Calculations on Ta2VFe3 [P6_3/mmc] with MACE-MPA-0 (machine-learned potential) yield an E_form of -0.24 eV atom⁻¹. Calculations on Zr6AlGaP [P-6] with HSEsol yield an average DOS within approximately ±0.2 eV of the Fermi level of 0.599 states/eV per atom. With OFR2, we obtain for C6H9N3S2 [P2_1] (+3% isotropic strain within the (001) plane) (remark: doubtful) an orientationally averaged effective hole mass (harmonic average) of 7.503 m_0. Calculations on PbMn5S6 [P3m1] with LDA yield a computed E_g of 0.00 eV. Calculations on CdHgZn4O6 [P3m1] with HSE yield a volume of 13.6 Å^3/atom. Calculations on Zr2FeIr2CoAl2 [P-4m2] ([001] axis strained uniaxially by +0.5%) with PET-OMat-S (machine-learned potential) yield a volume of 15.1 Å^3/atom. Calculations on LiSbO3 [R-3c] with GGA-PBEsol yield a volume of 10.5 Å^3/atom. Experimentally, LiSbO3 (Pnna) has a volume of 10.78 Å³/atom (diffraction). With LDA, we obtain for MnGeSe4 [C2/m] (ferromagnetic (010) planes stacked antiferromagnetically) an average DOS within approximately ±0.4 eV of the Fermi level of 0.432 states/eV per atom and a largest on-site spin moment of 3.201 Bohr magnetons. With GGA-PBEsol, we obtain for Sr4Li3AgTe4F4 [I-42m] ([110] axis strained uniaxially by -2%) a CBM effective mass of 0.30 m_0. With GGA-PBEsol, we obtain for Ta12Cu3Ni [I4/mmm] (remark: doubtful: the cell is unstable against strain in DFT) an elastic modulus C11 of 313.7 GPa, an elastic modulus C12 of 162.4 GPa, an elastic modulus C13 of 141.8 GPa, an elastic modulus C33 of 324.4 GPa and an elastic modulus C44 of 67.67 GPa. Calculations on Sr2MnBr6 [R-3] (on the lattice of Ca2MnBr6) with r2SCAN+rVV10 yield a mean nearest-neighbour distance of 2.738 Å and a ⟨d_NN⟩ (Sr site, 6-fold coordination) of 3.039 Å. With EAM (force field), we obtain for Ag2AuCu5 [Amm2] a bulk modulus of 118 GPa. With TPSS, we obtain for VPd3 [Pm-3m] (+3% uniaxial strain along [001]) a computed E_g of 0.00 eV. Calculations on Ca4NiSe5 [R-3m] with r²SCAN yield a density of 4.240 g/cm^3, a mean nearest-neighbour distance of 2.864 Å, a lattice constant a of 4.089 Å, a c lattice constant of 49.81 Å and a ⟨d_NN⟩ (Ni site, 6-fold coordination) of 2.692 Å. With r²SCAN, we obtain for MoMnIrGe [F-43m] (remark: doubtful) an elastic modulus C12 of 161.8 GPa, an elastic modulus C44 of 112.3 GPa, a largest on-site spin moment of 3.266 Bohr magnetons, a μ_orb of the most magnetic element of 0.049 Bohr magnetons, a ν_H of 0.303 and a polycrystalline longitudinal elastic wave velocity v_l of 5.283 km/s. Calculations on NiAg4 [Immm] with SevenNet-l3i5 (machine-learned potential) yield a lowest zone-centre optic mode frequency (negative when imaginary) of 62.15 cm⁻¹.